Simulation summary

## cubic LaFeO3 in Pm-3m
LDA results
density of states N(E) averaged over approximately E<sub>F</sub> ± 0.2 eV: 0.541 states/eV per atom
spin polarization around the Fermi energy: -62.71 %
largest single-site spin moment (m<sub>max</sub>): 2.405 Bohr magnetons
measured: LaFeO3 (orthorhombic perovskite, Pnma): ordered moment = 4.6 μB (for Fe)

## TaWMo<sub>2</sub>C<sub>4</sub> in P3m1, +2% biaxial strain in the (0001) plane
revTPSS results
density of states N(E) averaged over approximately E<sub>F</sub> ± 0.2 eV: 0.349 states/eV per atom

## Sc<sub>4</sub>Ir<sub>3</sub> in R-3m
PBEsol results
density of states N(E) averaged over approximately E<sub>F</sub> ± 0.2 eV: 0.573 states/eV per atom
Hill-averaged shear modulus G<sub>H</sub>: 53.94 GPa
Hill-averaged Young's modulus: 143.3 GPa
elastic tensor component C<sub>11</sub>: 212.8 GPa
elastic tensor component C<sub>12</sub>: 104.5 GPa
elastic tensor component C<sub>13</sub>: 107.3 GPa

## Pd<sub>4</sub>Co<sub>3</sub>Sn<sub>2</sub> in C2/m
PBEsol results
density of states N(E) averaged over approximately E<sub>F</sub> ± 0.2 eV: 1.072 states/eV per atom
spin polarization around the Fermi energy: -63.20 %
largest single-site spin moment (m<sub>max</sub>): 1.633 Bohr magnetons

## Nb<sub>2</sub>Mn in I4/mmm
PBEsol results
density of states N(E) averaged over approximately E<sub>F</sub> ± 0.2 eV: 0.542 states/eV per atom
mean Fermi velocity ⟨v<sub>F</sub>⟩: 5.671 10⁵ m/s

## CuPt-ordered In2AsSb in R3m
r2SCAN+D3(BJ) results
density of states N(E) averaged over approximately E<sub>F</sub> ± 0.2 eV: 0.024 states/eV per atom

## WCo<sub>2</sub>Al in Fm-3m
TM results
density of states N(E) averaged over approximately E<sub>F</sub> ± 0.2 eV: 0.573 states/eV per atom
mean Fermi velocity ⟨v<sub>F</sub>⟩: 3.296 10⁵ m/s
spin polarization around the Fermi energy: 58.08 %
largest single-site spin moment (m<sub>max</sub>): 1.257 Bohr magnetons

## Ni2Ge in P63/mmc, +0.8% uniaxial strain along [11-20]
rSCAN results
density of states N(E) averaged over approximately E<sub>F</sub> ± 0.2 eV: 0.581 states/eV per atom

## tetragonal dichromium boride
HSE06 results
density of states N(E) averaged over approximately E<sub>F</sub> ± 0.2 eV: 0.376 states/eV per atom

## Ni4InSn2Sb in I4/mmm
r2SCAN results
density of states N(E) averaged over approximately E<sub>F</sub> ± 0.2 eV: 0.635 states/eV per atom

## MoIr<sub>3</sub>Mn<sub>2</sub> in C2/m
PBEsol results
remark: not the ground state
density of states N(E) averaged over approximately E<sub>F</sub> ± 0.2 eV: 1.159 states/eV per atom
spin polarization around the Fermi energy: 0.10 %
Hill-averaged shear modulus G<sub>H</sub>: 155.5 GPa
Hill-averaged Young's modulus: 383.6 GPa
largest single-site spin moment (m<sub>max</sub>): 1.430 Bohr magnetons
polycrystalline Poisson's ratio ν (Hill average): 0.234

## Zr<sub>4</sub>CrN<sub>5</sub> in R-3m, +1.2% uniaxial strain along [0001]
TASK results
density of states N(E) averaged over approximately E<sub>F</sub> ± 0.2 eV: 0.303 states/eV per atom
spin polarization around the Fermi energy: -5.05 %
largest single-site spin moment (m<sub>max</sub>): 2.753 Bohr magnetons